Calculated properties

Nb₂NiSe₂S₄ (C2/m, #12) | r2SCAN+rVV10 | average net Bader charge per Ni atom 0.49 e | average net Bader charge per Nb atom 1.81 e | average net Bader charge per Se atom -0.63 e | average net Bader charge per S atom -0.71 e
BaCa₂Ga₂Al₂ (R3̄m, #166) | r2SCAN | average net Bader charge per Ba atom 1.18 e | average net Bader charge per Ca atom 1.24 e | average net Bader charge per Ga atom -2.04 e | average net Bader charge per Al atom 0.21 e
TlYZnS₃ (Cmcm, #63) | r2SCAN | ⟨V_Bader⟩(Tl) 30.9 Å^3 | ⟨V_Bader⟩(Y) 14.2 Å^3 | ⟨V_Bader⟩(Zn) 12.6 Å^3 | ⟨V_Bader⟩(S) 30.4 Å^3
C₁₅H₁₃ClN₄O (P1̄, #2) | r2SCAN+rVV10 | 2p orbital population per C atom (occupied states) 2.7 | DOS-weighted average of E − E_VBM over occupied C 2p states -4.89 eV | 1s orbital population per H atom (occupied states) 0.7 | DOS-weighted average of E − E_VBM over occupied H 1s states -5.93 eV | 2p orbital population per O atom (occupied states) 4.7 | DOS-weighted average of E − E_VBM over occupied O 2p states -3.79 eV
BaMgPt₂Ga₂ (P3̄m1, #164) | r2SCAN | minimum Pt–Ga interatomic distance 2.55 Å | minimum Mg–Pt interatomic distance 2.87 Å | minimum Ba–Ga interatomic distance 3.54 Å
ZnNiVO4 (Imma) | r2SCAN+U | electron m* (∥ c) 2.3 m₀ | electron effective mass along the b axis 7.2 m₀ | electron mass parallel to the a-axis 9.0 m₀
Ac2HgPuO8 (P2/m) | r2SCAN | electron m* at 6° relative to the a axis 10 m₀
CuMg₃₀NiO₃₂ (P4/mmm, #123) | r2SCAN+U | minimum Ni–O interatomic distance 2.02 Å | minimum Cu–O interatomic distance 2.07 Å | minimum Mg–O interatomic distance 2.07 Å
CeP₂O₇ (P2₁2₁2₁, #19) | r2SCAN | minimum P–O interatomic distance 1.52 Å | minimum Ce–O interatomic distance 2.22 Å
Mg6Pd2Au (P-3m1) | r2SCAN | free-carrier plasma energy without interband screening 6.87 eV | smallest eigenvalue of the unscreened plasma frequency tensor 6.18 eV | lowest volume plasmon energy E_p 11.88 eV | plasmonic quality factor −ε_1/ε_2 at 633 nm 1.3 | absorptance averaged over the solar spectrum in the opaque limit 23 % | T_vis of a 10 nm film 31 %
InSnCl3 (R-3) | r2SCAN+rVV10 shifted to the HSE06 gap | long-wavelength refractive index 2.13 | electronic part of the relative permittivity (ε_el) 4.55 | refractive index n (λ = 589 nm) 2.25 | optical anisotropy Δn in the long-wavelength limit 0.086 | birefringence value (Δn) at λ = 589 nm 0.136 | V-number 12
Pd4AuZn5 (P4/mmm) | r2SCAN | plasma energy 6.81 eV | root-mean-square Fermi velocity 10.4 ×10⁵ m/s | figure of merit ρ_0λ 11.7 ×10⁻¹⁶ Ω m² | lowest free-carrier plasma energy 6.18 eV | ħω_p (max) 7.92 eV | resistivity scaling figure of merit ρλ for the best axis 9.66 ×10⁻¹⁶ Ω m²
ZrSn₂Se₄ (Pbam, #55) | r2SCAN+rVV10 | minimum Zr–Se interatomic distance 2.71 Å | minimum Sn–Se interatomic distance 2.72 Å
C₁₀H₆F₄I₂N₂S (P1̄, #2) | r2SCAN+rVV10 | m*_DOS (electrons) 3.0 m₀ | conduction-band effective DOS at 300 K 1.3e+20 cm^-3 | gap to the next-higher conduction band 0.37 eV | effective mass (holes) 5.4 m₀ | m*_DOS,h 4.0 m₀ | effective density of states for holes at T = 300 K 2e+20 cm^-3
Hf₁₀AgSb₅ (I422, #97) | r2SCAN | Fermi-level density of states g(E_F) in the presence of SOC 0.50 per eV per atom
CaCrSiO₅ (C2/c, #15) | r2SCAN+U | formation energy -2.88 eV per atom
Fe₂MnGa (Immm, #71) | r2SCAN | plasma energy 5.42 eV | root-mean-square Fermi velocity 4.90 ×10⁵ m/s | figure of merit ρ_0λ 10.8 ×10⁻¹⁶ Ω m² | lowest free-carrier plasma energy 5.38 eV | ħω_p (max) 5.48 eV | resistivity scaling figure of merit ρλ for the best axis 10.0 ×10⁻¹⁶ Ω m²
NiRhZn (P3̄m1, #164) | r2SCAN | real permittivity ε′ at 633 nm -5.7 | ε_2 at 633 nm 29
Sc3RuRh2Ga3 (P-62m) | r2SCAN | maximum ρλ over the transport axes 15.6 ×10⁻¹⁶ Ω m²
LaGaPoO6 (P-31c) | r2SCAN | average electron effective mass 0.85 m₀
Mg₂ZrCo₉ (R3̄m, #166) | r2SCAN | maximum ρλ over the transport axes 13.1 ×10⁻¹⁶ Ω m² | transport spin polarisation 46 %
MoMn₃B₄ (Pm, #6) | r2SCAN | magnetic moment at the Mo site -0.04 Bohr magnetons
MnC₄N₆ (P4₂/mnm, #136) | r2SCAN | largest sphere-integrated spin magnetic moment 4.17 Bohr magnetons | mean spin-splitting energy over the uppermost 1 eV of the occupied bands 0.023 eV | avg. spin splitting (CBM to CBM + 1 eV) 0.027 eV | energy of the lowest competing magnetic order relative to the lowest altermagnetic order 5.2 meV per magnetic atom [observed: MnC4N6 (Pnnm): ordered moment = 4.61 μB (for Mn, neutron powder diffraction)]
RaCaAs₂ (P6̄m2, #187) | r2SCAN+rVV10 | ⟨V_Bader⟩(Ra) 34.4 Å^3 | ⟨V_Bader⟩(Ca) 15.5 Å^3 | ⟨V_Bader⟩(As) 40.4 Å^3